* alpha-LiFeO2-type LiInO2, (110)-oriented surface, 4.6 Å thick layer: PBEsol calculated bandgap energy 1.14 eV [experiment: bulk LiInO2 (tetragonal, I41/amd): band gap = 4.0 eV (powder, UV-vis diffuse reflectance)]
* Sn3GeS6Se2 in P1: r²SCAN average distance between Ge and its 4 nearest neighbours 2.261 Å
* Sn2GeSi in R3m, #160: PET-OMAD-S (machine-learned potential) formation energy from the elements 0.09 eV/atom
* CdHg2Zn2Te5 in Imm2, #44: r²SCAN calculated Eg (direct) 0.493 eV
* NbRh in P4/mmm, #123, (110)-oriented surface, 10.0 Å thick layer: r²SCAN density of states within about 0.2 eV of the Fermi energy 0.935 states/eV per atom
* TiAs in P63/mmc, #194, phosphorus at the arsenic position (P_As) (site 2 of 2), on 1 of 16 sublattice sites: PBE density of states within about 0.4 eV of the Fermi energy 0.560 states/eV per atom
* Ru2Pt in R32, #155: PBEsol density of states within about 0.4 eV of the Fermi energy 1.109 states/eV per atom
* PbPTe3 in R-3, #148, ultrathin sheet, number of layers: 1: LDA E_vac − E_CBM 4.32 eV
* 2H delafossite CuAlO2, (11-20)-oriented surface, 7.1 Å thick layer: rigid-ion Morse (force field) γ_surf 1.49 J m-2
* Ga5N2PSb2 in Cm: SevenNet-l3i5 (machine-learned potential) formation energy from the elements 0.01 eV/atom
* SiSn in Cm, #8: PBEsol formation energy from the elements 0.12 eV/atom
* Fe3Ni2, (0001) film, about 8 Å thick ({111} on the underlying cubic axes), with W for the outermost Fe: PBE density of states within about 0.2 eV of the Fermi energy 1.122 states/eV per atom, spin polarization near EF -19.60 %, maximum atom-resolved spin moment 2.452 μ_B